Within rVV10, C6H3I3 in P212121 (at 3 GPa) is found to have a lowest optical phonon at the zone centre (negative if imaginary) of 30.73 cm⁻¹.
Ti2Cu3 in Cmcm (+4.5% shear strain between [001] and [100]) was studied in MACE-MPA-0 (machine-learned potential), where its energy relative to the unstrained cell equals 5.302 meV/atom and its shear stress equals 2.665 GPa.
Within MN15-L, Zr2IrNi3Si4 in P-4m2 (+1% biaxial strain in the (001) plane) is found to have a density of states within about 0.2 eV of the Fermi level of 0.362 states/eV per atom.
zinc-blende CdS in F-43m (+1% uniaxial strain along [110]) was studied in PET-OMat-S (machine-learned potential), where its energy relative to the unstrained cell equals 0.444 meV/atom and its uniaxial stress, positive in tension equals 0.524 GPa.
Within r2SCAN, PbCd2SeTe2 in P3m1 (at 1 GPa) is found to have a volume of 35.6 Å³/atom.
ordered In0.875Ga0.125Te0.375Se0.625 in P3m1 (-1.5% biaxial strain in the (0001) plane) was studied in HSE06+D3, where its calculated smallest direct gap equals 0.845 eV, its energy relative to the unstrained cell equals 3.642 meV/atom and its mean in-plane stress, positive in tension equals -1.191 GPa.
Within MACE-MPA-0 (machine-learned potential), Ta5Ag3 in C2/m is found to have a volume of 17.7 Å³/atom.
Within PET-OMAD-S (machine-learned potential), K2TlScCl6 in P4/mmm (remark: without LO-TO splitting) is found to have a highest zone-center phonon of 367 cm-1.
Within HSE06, ordered BaGeAs0.5P1.5 in C2 (+1.6% uniaxial strain along [001]) is found to have a calculated band gap of 1.03 eV.
Within HISS, Ti2W2Cu3 in P3m1 is found to have a volume of 14.0 Å³/atom.
TiCl2 in Fmm2 (-0.5% biaxial strain in the (010) plane) was studied in HSE06+D3, where its calculated band gap equals 1.29 eV.
Within MS1, PoBiBr in P3m1 is found to have an onset of strong absorption (10 per μm) of 1.670 eV, a reflectance at 589 nm of 45.13 %, a refractive index at 589 nm of 4.738, an extinction coefficient at 589 nm of 1.272, a refractive index at 193 nm of 0.690 and an extinction coefficient at 193 nm of 1.259.
Within HSE06, Li5PSe in P4/mmm is found to have a volume of 15.0 Å³/atom.
Within PBEsol, CeNiAs2 in P4/nmm is found to have a density of states within about 0.2 eV of the Fermi level of 1.267 states/eV per atom, a spin polarisation near the Fermi level of -4.83 % and a largest spin moment on one atom of 0.054 μB.
Within PBEsol, ordered GeS0.625Se0.125Te0.25 in P2/m is found to have a volume of 21.0 Å³/atom.
Rh5Cu2 in Immm was studied in HSE06, where its volume equals 13.1 Å³/atom.
Within PBEsol, RhSn2 in I4/mcm is found to have a volume of 19.4 Å³/atom. In experiments on it, the volume is 19.25 Å³/atom (diffraction).
Within LDA, CSi2 in P3m1 (remark: doubtful: it includes the strain energy of another functional's geometry) is found to have a formation energy of 0.22 eV/atom.
Within r2SCAN-L, Mn2AlSi in I4/mmm (no spin) is found to have a density of states within about 0.4 eV of the Fermi level of 1.482 states/eV per atom.
Within PBEsol, Zn6SSeTe4 in P3m1 is found to have a hole mass (harmonic mean over directions) of 0.231 m_e.
Within PET-OMAD-S (machine-learned potential), ordered GaAs0.75Sb0.25 in P-4m2 is found to have a bulk modulus of 58 GPa.
ZrIrSi in P21/m was studied in HISS, where its calculated band gap equals 0.00 eV. In experiments on ZrIrSi (C37 (Co2Si type), Pnma), the band gap is 0 eV (a metal, no gap).
C2H4Sb4 in Cc was studied in HSE06+D3, where its electron effective mass equals 0.46 m_e.
Ti2Ta2CoAl7 in Imm2 was studied in r2SCAN (remark: doubtful: it includes the strain energy of another functional's geometry), where its formation energy equals -0.35 eV/atom.
Within HSE06, MnFe7 in Im-3m is found to have a magnetic moment of 2.98 μB/atom.
Within PBEsol, Sr2TeSeV4O16 in C2/m is found to have a calculated smallest direct gap of 1.702 eV.
Ti2Ni4CdGa in P4/mmm (on the lattice of Ti2Ni4InGa) was studied in r2SCAN (remark: without LO-TO splitting), where its highest zone-center phonon equals 265 cm-1.
Within LDA, RuRh2In3 in P4/mmm (remark: doubtful: the average over energy may be far from the value at the Fermi level itself, and can even change the other way) is found to have a density of states within about 0.4 eV of the Fermi level of 0.471 states/eV per atom.
GaAlAs2 in R3m was studied in r2SCAN, where its electron effective mass equals 0.09 m_e.
ordered MnP0.25As0.75 in Pm was studied in PBEsol, where its volume equals 13.0 Å³/atom.
Ag2ZnGeS4 in I-42m was studied in r2SCAN, where its volume equals 21.4 Å³/atom.
Within LDA, CoPtCuAl5 in P4mm (remark: doubtful: it includes the strain energy of another functional's geometry) is found to have a formation energy of -0.45 eV/atom.